Calculated properties

According to MACE-MPA-0 (machine-learned potential), MgZn2O3 (magnesium zinc oxide) (space group P3m1) (P3m1 order with 17% unlike pairs) has a volume of 12.3 Å³ per atom. According to PBE, TaSiC2 (space group Pmm2) has a mean density of states in a window of roughly ±0.2 eV centred on EF of 0.351 states/eV per atom. According to LDA (VWN), intermetallic PtCd2 (space group Fm-3m) has a mean density of states in a window of roughly ±0.2 eV centred on EF of 0.307 states/eV per atom and a Fermi velocity averaged over the Fermi surface of 10.56 10⁵ m/s. According to PBE+D3, Al2In2BiAs2Sb (space group Pmm2) (-1% uniaxial strain along [010]) has a computed VBM–CBM gap of 0.00 eV. According to PBE+D3(BJ), GaB7N4P4 (space group Pmm2) has a volume of 12.4 Å³ per atom. At the PBE0 level, ordered Ga0.5Al0.5Bi (space group P-4m2) shows a computed direct band gap of 0.665 eV. At the GLLB-SC level, Ga3P2As (space group F222) shows a computed VBM–CBM gap of 1.86 eV. At the rev-vdW-DF2 level, a sheet of ZrSnS4 (zirconium tin sulfide) shows an E_vac − E_CBM of 6.56 eV. According to PBE, MnCoSb (manganese cobalt antimonide) (space group F-43m) has a length of lattice vector a of 11.62 Å. According to GFN1-xTB (tight binding), ordered GaP0.875Sb0.125 (space group Cm) (+4.5% uniaxial strain along [010], other dimensions held) has a strain energy per atom of 15.79 meV per atom and a uniaxial tensile stress (negative in compression) of 4.606 GPa. At the PBE level, Sr2HfMnO6 (strontium hafnium manganese oxide) (space group P4/mmm) (remark: not the ground state) shows a total magnetic moment per atom of 0.30 μB/atom. According to PBE, CoMnAs2 (space group Pmn21) (at 16 GPa) has a length of lattice vector a of 3.286 Å, a unit cell dimension b of 5.282 Å, a c lattice constant of 5.810 Å, a ρ_calc of 8.687 g cm⁻³, a mean nearest-neighbor separation of 2.292 Å and a shortest Co nearest-neighbour distance of 2.297 Å. At the r2SCAN level, rutile HfO2 (space group P42/mnm) shows a volume of 12.4 Å³ per atom. Experimentally, HfO2 (P21/c) has a volume of 11.53 Å³/atom (diffraction). According to SevenNet-0 (machine-learned potential), ScGaAl4N6 (scandium gallium aluminum nitride) (space group P3m1) has a K0 of 185 GPa. At the LDA level, thallium tetrafluoroaluminate (TlAlF4) (space group I4/mcm) shows a volume of 12.9 Å³ per atom. In experiments on it, the volume is 14.11 Å³/atom (diffraction). According to HSE06, NaMn2InTe4 (sodium manganese indium telluride) (space group I-42m) has a computed VBM–CBM gap of 2.42 eV. According to PBEsol, wurtzite ZnO (space group P63mc) has a minimum optical phonon frequency ω_min at the Γ point (imaginary modes negative) of 94.81 1/cm. According to r2SCAN, Li2FeF4 (lithium iron fluoride) (space group P4122) has a largest local magnetic moment (spin contribution) of 3.710 μ_B. At the PBEsol level, ordered Ta0.5Nb0.5O2 (space group Cmmm) shows a minimum optical phonon frequency ω_min at the Γ point (imaginary modes negative) of 103.1 1/cm. At the PBE level, Pb2Zr2N3I3 (space group Pmm2) shows a ρ_calc of 5.974 g cm⁻³, a mean nearest-neighbor separation of 2.573 Å, a length of lattice vector a of 4.810 Å, a unit cell dimension b of 14.13 Å, a c lattice constant of 4.169 Å and a mean first-shell distance at the I site of 3.510 Å. According to r2SCAN, NbNBr (space group Pmn21) has a mean density of states in a window of roughly ±0.2 eV centred on EF of 0.420 states/eV per atom. At the vdW-DF-cx level, hexagonal Ni2In (at 10 GPa) shows a volume of 12.9 Å³ per atom. Experimentally, Ni2In (P63/mmc) at ambient pressure has a volume of 12.97 Å³/atom (diffraction). At the PET-OMat-S (machine-learned potential) level, B5NP4 (space group Cm) shows a volume of 10.5 Å³ per atom. According to PBE, InGaTeSe (space group P2/m) (-0.8% uniaxial strain along [001]) has a mean density of states in a window of roughly ±0.4 eV centred on EF of 0.391 states/eV per atom, a strain energy per atom of 0.256 meV per atom and a uniaxial tensile stress (negative in compression) of -0.245 GPa.